First-principles data

PBE gives WTiCGe [R3m, No. 160] (in the WTiCSi lattice) a density of states within about 0.2 eV of the Fermi energy of 0.633 states/eV per atom and a mean Fermi velocity ⟨v_F⟩ of 4.392 10⁵ m/s.

MACE-MPA-0 (machine-learned potential) gives Mn3SnAs [R-3m] (remark: not the ground state; doubtful: it relaxed to a cell whose proportions differ from the given one's by over 8%) a Voigt–Reuss–Hill shear modulus of 35.19 GPa, a Young's modulus (Voigt–Reuss–Hill average) of 90.15 GPa, a highest Γ-point phonon frequency of the simulation cell of 301.1 cm-1, a Poisson's ratio (Voigt–Reuss–Hill average) of 0.281, an isotropic aggregate V_P of 4.316 km/s and a polycrystalline shear wave velocity of 2.383 km/s.

PET-MAD-S 1.6 (machine-learned potential) predicts that 4H-SiC has an atomic volume of 10.4 Å3/atom. Experimentally, SiC (R3m) has a volume of 10.33 Å³/atom (diffraction).

revTPSS predicts that MoSiC₂ [P3m1, No. 156] has a density of states within about 0.2 eV of the Fermi energy of 0.422 states/eV per atom.

PBE predicts that Cd₄HfSnO₈ [P2/m, No. 10] ((010) in-plane biaxial strain of +1%, no out-of-plane cell relaxation) has a conduction-band effective mass of 0.17 m_0.

SevenNet-l3i5 (machine-learned potential) predicts that ordered GaP₀.₇₅As₀.₂₅ [P4̄m2, No. 115] has a min. optical phonon freq. at Γ (imag. as negative) of 74.48 cm-1.

r2SCAN gives a two-dimensional crystal of MgSnS₂ (uniaxial strain ε_xx = +4%, x ∥ shortest lattice vector) a mean nearest-neighbour (NN) spacing of 2.466 Å, a height difference Δz between the highest and lowest atoms of 4.664 Å, a shortest Mg–neighbor distance in the first coordination shell of 2.326 Å, a d_max from Mg to its first coordination shell of 2.332 Å and an in-plane lateral strain of -2.670 %.

HSE06+D3(BJ) predicts that LaAgOS [P3m1, No. 156] has a computed electronic band gap of 1.10 eV.

r2SCAN gives In₃Cu₅O₄ [Cm, No. 8] an atomic volume of 15.8 Å3/atom.

r2SCAN predicts that Ba₃LaFeO₆ [R3̄c, No. 167] has a maximum atom-resolved spin moment of 4.050 Bohr magnetons.

PBEsol gives Pb2SSe [P-3m1] a directionally averaged hole effective mass (harmonic mean) of 0.255 m_0.

PBEsol predicts that LiLu4AlSe8 [F-43m] (-2.4% biaxial strain in the (110) plane) has a density of 6.590 g/cm^3, a mean nearest-neighbour (NN) spacing of 2.518 Å, a shortest Lu–neighbor distance in the first coordination shell of 2.689 Å, a d_max from Lu to its first coordination shell of 2.839 Å and a strain along the (110) plane normal of 2.476 %.

optB88-vdW gives LaAgTa₂O₇ [I4̄m2, No. 119] a computed electronic band gap of 1.31 eV.

PBE+D4 gives AuGa₃ [P6₃/mmc, No. 194] (remark: doubtful) a density of states within about 0.2 eV of the Fermi energy of 0.336 states/eV per atom.

r2SCAN gives ZrOs2 [P63/mmc] (at 3 GPa) a density of states within about 0.4 eV of the Fermi energy of 0.840 states/eV per atom.

LDA predicts that ordered NaMg₀.₅Zn₀.₅ [P6₃/mmc, No. 194] (in the Na₂MgCd lattice) (remark: without LO-TO splitting) has a highest phonon wavenumber at q = 0 (without LO–TO splitting) of 184 cm-1.

PET-OMat-S (machine-learned potential) predicts that Ge₈Si₇C [Cm, No. 8] (-1.6% [001] uniaxial strain) has an E(ε) − E(0) of 2.325 meV atom⁻¹ and a uniaxial stress (tension positive) of -2.224 GPa.

PBE predicts that Mg₂SnGeN₄ [Pc, No. 7] has a shortest Sn–neighbor distance in the first coordination shell of 2.058 Å and a d_max from Sn to its first coordination shell of 2.100 Å.

LDA predicts that TiBrCl [Fddd, No. 70] (remark: doubtful) has a conduction-band effective mass of 1.45 m_0.

PET-OMAD-S (machine-learned potential) gives ScAl2B5As8 [Cm] (remark: without LO-TO splitting) a highest phonon wavenumber at q = 0 (without LO–TO splitting) of 615 cm-1.

PET-MAD-S 1.6 (machine-learned potential) predicts that a two-dimensional crystal of TiSe₂ (biaxially strained in plane by +1.5%) has a min. optical phonon freq. at Γ (imag. as negative) of 42.33 cm-1.

PBE gives PtPd2NiSi4 [Pm] (-2.4% biaxial strain in the (001) plane) a cell parameter a of 5.411 Å, a lattice parameter b of 3.401 Å, a lattice constant c of 6.137 Å, a density of 8.513 g/cm^3, a mean nearest-neighbour (NN) spacing of 2.389 Å and a shortest Si–neighbor distance in the first coordination shell of 2.352 Å.

PBE predicts that Ga₃Sb₃N₄As₂ [Cm, No. 8] has a density of 5.807 g/cm^3, a mean nearest-neighbour (NN) spacing of 2.113 Å, a cell parameter a of 20.51 Å, a lattice parameter b of 3.661 Å, a lattice constant c of 5.946 Å and an interaxial angle β in the conventional cell of 91.57 degrees.

PET-OMat-S (machine-learned potential) predicts that Fe₅Co₂PtNi₂ [P4/mmm, No. 123] has an atomic volume of 12.0 Å3/atom.

SevenNet-l3i5 (machine-learned potential) predicts that CrMnAs₂ [P3̄m1, No. 164] has a formation enthalpy of -0.25 eV atom⁻¹.

PBE predicts that ordered AlSb₀.₅As₀.₅ [P4̄m2, No. 115] has a directionally averaged hole effective mass (harmonic mean) of 0.177 m_0, a Voigt–Reuss–Hill shear modulus of 33.55 GPa, a Young's modulus (Voigt–Reuss–Hill average) of 84.10 GPa, an elastic tensor component C11 of 107.7 GPa and an elastic tensor component C12 of 21.71 GPa.

r2SCAN predicts that SrCaZr2O6 [P4/mmm] (remark: doubtful) has a directionally averaged hole effective mass (harmonic mean) of 1.299 m_0.

LDA predicts that VRuO₄ [Cmmm, No. 65] (+2.4% [001] uniaxial strain) has an electronic DOS g(E_F) of 0.734 states/eV per atom.

PBE predicts that CdMnTe₂ [P3m1, No. 156] (remark: not the ground state) has a directionally averaged hole effective mass (harmonic mean) of 0.186 m_0 and a maximum atom-resolved spin moment of 4.200 Bohr magnetons.

MACE-MPA-0 (machine-learned potential) predicts that LuDyFe₄ [F4̄3m, No. 216] has a formation enthalpy of -0.13 eV atom⁻¹.

r2SCAN gives NaVOF3 [C2/m] a net magnetic moment μ of 0.17 μB per atom.

PBEsol predicts that Hf₂ZrVO₈ [Cmmm, No. 65] ((001) in-plane biaxial strain of -2.4%) has a net magnetic moment μ of 0.08 μB per atom.